Simulation summary

HSE06@PBE run on InGaAlP3 (P3m1), +2% biaxial strain in the (10-10) plane finished: calculated lowest direct band-gap energy E_dir = 1.783 eV
HSE06@PBE run on ZnMg2O3 (P-6m2), ε = +2.4% along [1-100], all other strain components zero finished: calculated lowest direct band-gap energy E_dir = 3.920 eV
r2SCANh run on ZnCdTe2 (P-4m2) finished: calculated lowest direct band-gap energy E_dir = 1.753 eV
PBE+D3(BJ) run on zinc chloride (I-42d) finished: calculated lowest direct band-gap energy E_dir = 3.986 eV
HSE06@PBE run on AlGaIn4N6 (Cm), -2.4% uniaxial deformation along [100] finished: calculated lowest direct band-gap energy E_dir = 1.566 eV
rSCAN run on SnGeSi2O8 (Pm), at 2.5 GPa finished: calculated lowest direct band-gap energy E_dir = 2.788 eV
HSE06@PBE run on ZnIn2Se4 (I-4) finished: calculated lowest direct band-gap energy E_dir = 1.698 eV [observed: smallest direct gap 1.82 eV (thiogallate, 300 K, optical)]
PBE run on AgCuO (Cmme) finished: calculated lowest direct band-gap energy E_dir = 0.356 eV
HSE06@PBE run on beta-silicon nitride (P63/m), at 8 GPa finished: calculated lowest direct band-gap energy E_dir = 6.150 eV [observed: Si3N4 (c (cubic), Fd-3m) at ambient pressure: band gap 4.8 eV]
PBE run on 2H-molybdenum diselenide finished: calculated lowest direct band-gap energy E_dir = 1.421 eV [observed: smallest direct gap 1.69 eV (2H, single crystal, 77 K, A exciton series limit, E perpendicular to c, exciton absorption series)]
PBEsol0 run on WMgCd2O6 (I4/m) finished: calculated lowest direct band-gap energy E_dir = 3.766 eV
PBEsol run on calcium carbonate (Pnma), -1.6% biaxial strain parallel to (001) finished: calculated lowest direct band-gap energy E_dir = 4.668 eV
PBEsol run on cristobalite-type boron arsenate (I-4), +1% biaxial strain parallel to (110) finished: calculated lowest direct band-gap energy E_dir = 4.834 eV
PW91 run on W2S3Se, sheet, +1% uniaxial strain along a shortest lattice vector finished: calculated lowest direct band-gap energy E_dir = 1.856 eV
PBE run on YSc2In2N5 (Imm2), -0.5% uniaxial strain along [100] finished: calculated lowest direct band-gap energy E_dir = 0.966 eV
r2SCAN run on LuCN (C2/m) finished: calculated lowest direct band-gap energy E_dir = 1.604 eV
PBEsol run on SnCdMgGeO6 (R3) finished: calculated lowest direct band-gap energy E_dir = 1.654 eV
PBE run on Rb5F4I (P4/mmm), at 1.5 GPa finished: calculated lowest direct band-gap energy E_dir = 3.373 eV
PBEsol run on zinc silicon nitride (P3m1) finished: calculated lowest direct band-gap energy E_dir = 0.798 eV
PBE0 run on SnSi5 (P3m1), +1% biaxial strain parallel to (0001), zero out-of-plane strain finished: calculated lowest direct band-gap energy E_dir = 1.608 eV
HSE06 run on rhombohedral lanthanum oxyfluoride finished: calculated lowest direct band-gap energy E_dir = 6.016 eV
HSE06 run on silicon carbide (P63/mmc) finished: calculated lowest direct band-gap energy E_dir = 2.328 eV [observed: SiC (3C, F-43m): smallest direct gap 6.0 eV (298 K)]
HSEsol run on Pb2HfTiO6 (R3m) finished: calculated lowest direct band-gap energy E_dir = 4.177 eV
mBJ run on wurtzite CdTe (P63mc), at 1 GPa finished: calculated lowest direct band-gap energy E_dir = 1.912 eV [observed: CdTe (P63mc): band gap 1.47 eV (film, UV-Vis absorption)]
HSE06 run on LiNaSO (P3m1) finished: calculated lowest direct band-gap energy E_dir = 1.515 eV
HSE06@PBE run on AlNO4 (P3121) finished: calculated lowest direct band-gap energy E_dir = 7.927 eV
PBE0 run on spinel cadmium indate (Fd-3m) finished: calculated lowest direct band-gap energy E_dir = 3.159 eV
HSE06 run on Ga6AlScO12 (P1), -0.75% biaxial strain parallel to (001) finished: calculated lowest direct band-gap energy E_dir = 4.529 eV
PBE run on zinc-blende SiGe (F-43m) finished: calculated lowest direct band-gap energy E_dir = 1.369 eV
PBEsol run on WSeTe, 2D slab, biaxially strained in plane by +3% finished: calculated lowest direct band-gap energy E_dir = 1.159 eV
B3LYP run on ilmenite sodium antimonate (R-3) finished: calculated lowest direct band-gap energy E_dir = 5.079 eV [observed: band gap 3.6 eV (ilmenite)]
HSE06@PBE run on chalcopyrite magnesium silicon arsenide finished: calculated lowest direct band-gap energy E_dir = 1.753 eV [observed: band gap 1.83 eV]